DFT results

crystal, space group, system, theory, remark, result, experiment
Ag3V, P6_3/mmc, -, DFT-r2SCAN, -, net spin moment 0.00 Bohr magnetons per atom, -
RhV2, I4/mmm, -, DFT-r2SCAN, -, density of states N(E) averaged over approximately E_F ± 0.2 eV 1.439 states/eV per atom; mean Fermi speed 2.833 10⁵ m/s, -
PtMoNb2, P4/mmm, -, DFT-HSE06, -, theoretical E_g 0.00 eV, -
AlAg2BaSe4, I-42m, -, PET-MAD-S 1.6 (machine-learned potential), -, formation energy -1.01 eV/atom, -
Co4SrP3, P4/mmm, -, DFT-PBEsol, -, theoretical E_g 0.00 eV, -
Sn2Ir2SeS, Pc, "+2.4% biaxial strain in the (010) plane, other dimensions held", DFT-HSE06, doubtful, harmonic average of the effective mass of holes over crystal directions 0.313 m0, -
AgLa4S7, C2/m, "+2.4% biaxial strain in the (010) plane, other dimensions held", DFT-r2SCAN, -, avg. NN distance r_NN 2.711 angstrom; shortest center-to-vertex distance in the La coordination polyhedron 2.778 angstrom; maximum distance from La to its first-shell neighbors 3.655 angstrom, -
V2TaTiO6, R3, -, DFT-HSE06, doubtful, maximum local spin moment 2.531 μB, -
In4BP5, I-4m2, -, LAK, -, atomic volume 23.4 Å³ per atom, -
Mo2Ba6N6O, R-3, -, DFT-PBEsol, -, lowest zone-center optical phonon frequency (negative if imaginary) 53.87 cm-1, -
AmOCl, P4/nmm, +2.25% uniaxial strain along [110], DFT-PBEsol, -, atomic volume 17.5 Å³ per atom, unstrained AmOCl (P4/nmm): volume 18.08 Å³/atom (diffraction)
KLaSeTe, R3m, -, DFT-HSE06, -, atomic volume 35.7 Å³ per atom, -
Ca5Te4Se, C2/m, -, DFT (LDA), -, harmonic average of the effective mass of holes over crystal directions 0.334 m0, -
Ta2Cr3, I4/mmm, -, LAK, -, density of states N(E) averaged over approximately E_F ± 0.2 eV 0.715 states/eV per atom, -
Hg2RaP2, P-3m1, -, DFT-r2SCAN, -, atomic volume 27.0 Å³ per atom, -
Fe2CaLiF7, Imma, -, PBE+U, -, atomic volume 13.0 Å³ per atom, -
Ta2W9Mo, P-3m1, +0.8% biaxial strain in the (11-20) plane, DFT-PBEsol, -, theoretical E_g 0.00 eV, -
GaCoB2O6, R-3, spins alternating (10-10) planes, DFT-HSE06, -, net spin moment 0.00 Bohr magnetons per atom, -
Y6CAs2S3, C2/m, on the lattice of Y6CP2S3, DFT-PBEsol, -, density of states N(E) averaged over approximately E_F ± 0.4 eV 0.247 states/eV per atom, -
Ta4As5, I4/m, -, SevenNet-l3i5 (machine-learned potential), -, formation energy -0.34 eV/atom, -
CF4, Cmc21, at 3 GPa, HSE06+D3, -, maximum distance from C to its first-shell neighbors 1.325 angstrom; relative volume change -19.92 %, -
Ti3VTe8, R-3m, -, r2SCAN+rVV10, -, density of states N(E) averaged over approximately E_F ± 0.4 eV 0.496 states/eV per atom; spin polarization near the Fermi level 32.54 %; maximum local spin moment 1.696 μB, -
Y3NiAg2, P4/mmm, -, DFT-r2SCAN, -, bulk modulus B 77 GPa, -
KRbC2O2, Cmcm, -1.5% uniaxial strain along [010], DFT-HSE06, doubtful, harmonic average of the effective mass of holes over crystal directions 2.554 m0, -
Cu2PdTe6, P-31m, -, SevenNet-0 (machine-learned potential), -, formation energy -0.16 eV/atom, -
HZO, Cmmm, -, DFT-r2SCAN, -, G_H 105.3 GPa; modulus of elasticity (Hill average) 273.2 GPa; Poisson's ratio ν_H in the Hill approximation 0.297; longitudinal wave speed c_L in a polycrystal 7.064 km s⁻¹; transverse wave speed c_T in a polycrystalline solid 3.796 km s⁻¹, -
HoAl2, Fd-3m, +3.6% uniaxial strain along [001], DFT (LDA), not the ground state, density of states N(E) averaged over approximately E_F ± 0.2 eV 5.462 states/eV per atom; spin polarization near the Fermi level -88.85 %; maximum local spin moment 3.551 μB, "unstrained HoAl2 (Fd-3m): ordered moment 8.6 μB (for Ho, polarized neutron diffraction)"
Cu3AuAg6, C2, -, mBEEF, doubtful: it includes the strain energy of another functional's geometry, formation energy 0.06 eV/atom, -
BeGePSb, Cc, -, HISS, -, theoretical E_g 1.05 eV, -
Ti2NbSi2C5, P3m1, -, DFT-HSE06, -, lowest zone-center optical phonon frequency (negative if imaginary) 60.44 cm-1, -
C19Cr2Fe3O19Sb2, P-1, -3% uniaxial strain along [010], TASK, -, theoretical E_g^dir 1.939 eV, -
SbAlPAs, I4_1md, -, MS2, -, theoretical E_g 0.00 eV, -